{"formula": "La2ScAlO6", "sg": "R-3", "xc": "MS2", "onset of strong absorption (10 per μm) [eV]": 5.084, "reflectance at 589 nm [%]": 14.46, "refractive index at 589 nm": 2.227, "extinction coefficient at 589 nm": 0.000, "refractive index at 193 nm": 2.476, "extinction coefficient at 193 nm": 1.010}
{"formula": "TiPdGe", "sg": "P-62m", "case": "ε_[1-100] = +2%, uniaxial", "xc": "r2SCAN meta-GGA", "density of states within about 0.2 eV of the Fermi level [states/eV per atom]": 0.411, "energy relative to the unstrained cell [meV/atom]": 2.746, "uniaxial stress, positive in tension [GPa]": 2.941}
{"formula": "Sr2NiI", "sg": "P21/m", "xc": "HSE06 hybrid DFT", "density of states within about 0.2 eV of the Fermi level [states/eV per atom]": 0.283}
{"formula": "Cs2FeBrF6", "sg": "I4/mmm", "case": "ε_[110] = -2.4%, uniaxial", "xc": "HSE06 hybrid DFT", "calculated band gap [eV]": 3.11}
{"formula": "CsKTeSe", "sg": "P3m1", "xc": "HSE06 hybrid DFT", "formation energy [eV/atom]": -1.02}
{"formula": "Cs2AuBi", "sg": "Cmcm", "case": "+3% biaxial strain in the (001) plane, other dimensions held", "xc": "PET-OMat-S (machine-learned potential)", "energy relative to the unstrained cell [meV/atom]": 6.570, "mean in-plane stress, positive in tension [GPa]": 0.688}
{"formula": "NiAg5", "sg": "Cmmm", "xc": "r2SCAN meta-GGA", "density [g/cm³]": 10.29, "mean distance to the nearest neighbour [Å]": 2.777, "lattice constant a [Å]": 4.048, "lattice constant b [Å]": 11.97, "lattice constant c [Å]": 3.986, "mean distance from the Ni site to its 12 nearest neighbours [Å]": 2.806}
{"formula": "beta-GaSe", "sg": "P63/mmc", "case": "ε_[11-20] = -2%, uniaxial", "xc": "SCAN0", "calculated smallest direct gap [eV]": 2.991, "experimental value": "unstrained GaSe (P63/mmc): smallest direct gap 1.97 eV (powder, diffuse reflectance)"}